Simulation summary

| Compound | Symmetry | Case | Method | Remark | E_f [eV atom⁻¹] | expt. |
|---|---|---|---|---|---|---|
| W2SeTe3 | P-6m2, #187 | P3m1 chemical order, 15% hetero-pairs | PET-OMat-S+D3(BJ) (machine-learned potential) | - | -0.18 | - |
| lithium rhodium cobalt oxide (Li4Rh3CoO8) | P-1, #2 | - | PBE+U | - | -1.64 | - |
| Ge3N4 | I-43d, #220 | - | GGA-PBEsol | doubtful | -0.10 | Ge3N4 (phase not stated): formation enthalpy = -15.7 kcal/mol (298 K) |
| MnFeCo2 | P4/mmm | - | PW91 | doubtful: it includes the strain energy of another functional's geometry | -0.08 | - |
| SnGeSe4 | P-1, #2 | - | PBE+D3(BJ) | - | -0.24 | - |
| titanium bismuth ruthenium oxide (TiBiRu2O6) | R3, #146 | - | GGA-PBE | - | -1.35 | - |
| tungsten chromium oxide (WCr3O12) | Pm, #6 | - | r²SCAN+rVV10 | - | -1.75 | - |
| lithium tantalum osmium sulfide (Li2TaOsS6) | R3, #146 | - | LDA | doubtful: it includes the strain energy of another functional's geometry | -0.80 | - |
| Ba3ZrPb2O9 | P4/mmm | - | GGA-PBE | doubtful: it includes the strain energy of another functional's geometry | -2.19 | - |
| bismuth oxide (Bi2O3) | P42/mcm, #132 | - | GGA-PBEsol | - | -1.15 | Bi2O3 (monoclinic, P21/c): formation enthalpy = -574 kJ/mol (298 K) |
| cubic Laves phase Al2Y | - | - | LDA | doubtful: it includes the strain energy of another functional's geometry | -0.56 | formation enthalpy = -160 kJ/mol (give or take 0.026, at 298 K, by high-temperature Calvet calorimetry) |
| indium aluminum antimonide (InAlSb2) | P3m1, #156 | - | r²SCAN | - | -0.23 | - |